Calculated properties

| Crystal | Space group | Case | Functional | Remark | Electron-phonon resistivity at 300 K [micro-ohm cm] | experimental value |
|---|---|---|---|---|---|---|
| RuRh | P-3m1, #164 | - | PBEsol | - | 8.8 | - |
| LaIn3 | Pm-3m | +3% uniaxial strain along [110] | PBEsol | - | 16.7 | unstrained LaIn3 (AuCu3 type, Pm-3m): resistivity 15.7 μΩ cm (single crystal, 300 K, four-probe dc) |
| A15 Mo3Ga | Pm-3n | on the lattice of Mo3Al | PBEsol | - | 25.2 | - |
| Zr3Sc | Pm-3m | - | r2SCAN | doubtful | 78.0 | - |
| gamma TiAl | - | ε = -2.4% along [110], all other strain components zero | PBEsol | - | 18.9 | unstrained TiAl (phase not stated): resistivity 48.5 μΩ cm (fused sample) |
| LaSe | Fm-3m, #225 | with the lattice vectors of LaTe | PBEsol | doubtful | 47.8 | unstrained LaSe (NaCl type, Fm-3m): resistivity 50 μΩ cm |
| NbWCo<sub>6</sub> | P-6m2, #187 | - | PBEsol | - | 14.5 | - |
| MgAuSn | P6<sub>3</sub>mc, #186 | - | PBEsol | - | 13.3 | - |
| W<sub>7</sub>Nb | Pm-3, #200 | - | PBEsol | doubtful | 21.3 | - |
| HfZrBSi | P4/mmm, #123 | with the lattice vectors of HfZrCSi | PBEsol | - | 9.7 | - |
| anti-CdI2-type Ta<sub>2</sub>C | - | at 6 GPa | PBEsol | - | 13.7 | Ta2C (P-3m1) at ambient pressure: resistivity 49 μΩ cm (293 K) |
| Au<sub>2</sub>PdIn | P3m1, #156 | - | PBEsol | doubtful | 12.0 | - |
| Mo | Im-3m, #229 | - | r2SCAN | - | 5.4 | resistivity 5 μΩ cm (bcc, 298 K) |
| NiAs-type NiS | - | at 10 GPa | PBEsol | - | 34.7 | - |
| Ti<sub>2</sub>CuAg | P4/mmm, #123 | - | r2SCAN | doubtful | 32.0 | - |
| NaCl-type ScAs | - | +1% (001) biaxial strain | r2SCAN | - | 19.2 | unstrained ScAs (Fm-3m): resistivity 219 μΩ cm (powder, 300 K, four-lead) |